First-principles data

DFT-PBE predicts that As substituting for Se in rock-salt MgSe [Fm-3m] (1 in 27) has a calculated width of the largest electronic gap close to EF of 1.355 eV and a calculated electronic gap between occupied and empty levels of 0.000 eV. In experiments on undoped MgSe (zinc blende, F-43m), the band gap is 4.05 eV (300 K).
HSE06@PBE predicts that rutile-type SiO2 has a calculated band gap of 7.8 eV. Experimentally, it has an optical gap of 8.75 eV (single crystal, 290 K, optical absorption threshold).
DFT-PBE gives Co3Ru [Pm-3m] a mean atomic volume of 11 Å³ per atom.
DFT-PBE predicts that LiAg2 [P-3m1] (remark: without LO-TO splitting) has a highest-frequency Γ mode without LO–TO splitting of 352 cm^-1.
DFT-r2SCAN predicts that Na3As-type Li3P has a calculated band gap of 1.1 eV.
DFT-PBEsol gives a neutral interstitial C atom (C_i) in TiNbB4 [P6/mmm] (24-atom cell, from the pure elements) a formation energy E_f of 5.9 eV.
AM05 predicts that a neutral O interstitial in SiSn [Cm] (30-atom cell) has an average DOS within approximately ±0.4 eV of the Fermi level of 0.092 states/eV per atom.
DFT-PBEsol predicts that SrMgHfTiO6 [Pmmm] has a highest phonon frequency at q = 0 for the cell used in the calculation of 867.7 cm^-1.
DFT-PBEsol predicts that ordered Hf0.5Zr0.5O2 [I4_1/a] has a lattice parameter along the a axis of 5.056 angstrom, a unit-cell parameter c of 10.32 angstrom, a density ρ of 8.403 g/cm^3, a nearest-neighbor distance averaged over all atoms of 2.070 angstrom and a closest atom–atom distance of 2.070 angstrom.
rev-vdW-DF2 predicts that a freestanding sheet of 3R-TaS2 (1 layer) has a heat of formation of -1.1 eV atom⁻¹.
DFT-r2SCAN predicts that a sheet of α-PbO [P4/nmm] (1 layer) has an ionization potential of 4.8 eV.
SCAN gives neutral interstitial W (W_i) in ordered W0.5Mo0.5Se1.25Te0.75 [Cm] (24-atom cell, from the pure elements) (remark: doubtful: it includes the strain energy of another functional's geometry) a formation energy E_f of 5.0 eV.
DFT-PBE gives Sc3CuS3Te2 [P-62m] (remark: doubtful) a static relative permittivity of 10.
GFN1-xTB (tight binding) predicts that ordered In0.25Ga0.75Sb0.25P0.75 [R3m] has a bulk elastic modulus of 69 GPa.
HSE06@PBE gives GeSiN2O [P2_1] a calculated minimum direct energy gap of 5.401 eV.
DFT-PBEsol gives the (110) facet of Zn3SO2 [Cmc2_1] (15.3 Å film) an ionization potential of 6.4 eV.
DFT (LDA) gives P replacing Se (P_Se) in PbCdSeTe [R3m] (1 in 7) (remark: doubtful: it includes the strain energy of another functional's geometry) a substitution energy of 1.4 eV.
PBE+D3(BJ) gives BiSbSeTe2 [R3m] an isotropic shear modulus μ (Hill approximation) of 25.14 GPa, a VRH-averaged elastic modulus E of 62.51 GPa, a C11 of 82.15 GPa, a C12 of 21.44 GPa and a C13 of 28.25 GPa.
DFT-PBEsol predicts that CoPtNi [P3m1] has a mean atomic volume of 12 Å³ per atom.
DFT (LDA) predicts that the (001) facet of PbHfO3 [Pnma] (8.7 Å film) has a CBM depth below vacuum of 3.7 eV.
r2SCAN+D3(BJ) predicts that a sheet of Sb2Ge3O9 [P63/m] (1 layer) has a nearest-neighbor distance averaged over all atoms of 1.774 angstrom, a distance between the outermost atomic planes of 4.827 angstrom and a lattice parameter along the a axis of 7.170 angstrom.
PET-OMat-S+D3(BJ) (machine-learned potential) predicts that neutral Li on the Pb site (Li_Pb) in Li2MgPb [P6_3/mmc] (24-atom cell, from the pure elements) has a formation energy E_f of 1.7 eV.
PW91 gives the (100) facet of rutile WO2 (12.5 Å film) an average DOS within approximately ±0.2 eV of the Fermi level of 0.299 states/eV per atom.
LAK gives the (010) facet of ScAl5N6 [C2/m] (13.2 Å film) a CBM depth below vacuum of 3.5 eV.